Q: What does r2SCAN give for the (001) surface of Ag2PdO2 [Immm] (ending in AgO over Pd, from the bulk band edges)?
A: The ionization potential (IP) is 4.84 eV.

Task: estimate the r2SCAN result for the (110) surface plane of tetragonal GaCrNbO₆ [P4₂nm] (terminated by 3 O, with Ga₂Cr₂Nb₂O₆ beneath, from the bulk band edges).
Answer: ionization potential (IP) 6.37 eV

Task: estimate the HSE06 result for the (100) surface plane of tetragonal Ag₂AlBO₄ [I-4] (O-terminated, with O beneath, from the bulk band edges).
Answer: ionization potential (IP) 6.62 eV

Q: What does HSE06 give for the (110) surface of La3CuO6 [P2/m] (ending in O over O and LaO, from the bulk band edges)?
A: The ionization potential (IP) is 6.35 eV.

Q: What does r2SCAN give for the (111) surface plane of half-Heusler NbRuSb [F-43m] (Sb-terminated, with Ru beneath, from the bulk band edges)?
A: The ionization potential (IP) is 5.00 eV.

Q: What does r2SCAN+rVV10 give for the (001) surface of C8H6Br2CdN4 [Cmcm] (ending in Br over CdC8N4H6, from the bulk band edges)?
A: The ionization potential (IP) is 7.37 eV.

Q: What does HSE06 give for the (110) surface plane of tetragonal AlCrSbO₆ [P4₂nm] (terminated by 3 O, with Al₂Cr₂Sb₂O₆ beneath, from the bulk band edges)?
A: The ionization potential (IP) is 8.08 eV.

Q: What does HSE06 give for the (010) surface plane of orthorhombic Ge₄TeSe₃ [Pmn2₁] (terminated by 2 Ge, with 2 Se beneath, from the bulk band edges)?
A: The ionization potential (IP) is 4.56 eV.

Q: What does HSE06 give for the (111) surface of Ca2ScTaN4 [P2/m] (ending in 2 N over Ca2ScTa, from the bulk band edges)?
A: The ionization potential (IP) is 3.61 eV.

Task: estimate the HSE06 result for the (110) surface plane of monoclinic Cu₂ZnSiSe₂S₂ [C2] (terminated by a half layer of Zn, with S beneath, from the bulk band edges).
Answer: ionization potential (IP) 5.83 eV

Task: estimate the HSE06 result for the (10-1) surface of CsNdP4O12 [P21] (ending in half a plane of O over 2 O, half a plane of O and NdP, from the bulk band edges) (remark: 4f levels left out).
Answer: ionization potential (IP) 9.07 eV

Task: estimate the HSE06 result for the (01-1) surface of Ba(PF6)F [P-1] (ending in F over F, F and P, from the bulk band edges).
Answer: ionization potential (IP) 10.66 eV

Task: estimate the r2SCAN+U+rVV10 result for the (001) surface plane of beta-K2SO4-type Rb₂CoCl₄ (Rb-terminated, with 2 Cl beneath, from the bulk band edges).
Answer: ionization potential (IP) 6.15 eV

In the lab, Sb2Se3 (orthorhombic, Pbnm setting, Pnma) shows an ionisation energy of 5.13 eV ((100) face, XPS valence band edge and secondary electron cut-off).
Task: estimate the HSE06 result for the (100) surface of Sb2Se3 [P21/m] (ending in Se over SbSe, from the bulk band edges).
Answer: ionization potential (IP) 5.03 eV

Q: What does HSE06 give for the (010) surface plane of monoclinic VP₄ [C2/c] (terminated by 2 P, with 2 P and V beneath, from the bulk band edges)?
A: The ionization potential (IP) is 5.28 eV.

Q: What does HSE06 give for the (12-1) surface plane of euclase (BeAlSiO₄(OH)) (terminated by Be (out of BeO₃), with 2 O, BeH, 3 O (out of BeO₃) and O beneath, from the bulk band edges)?
A: The ionization potential (IP) is 8.70 eV.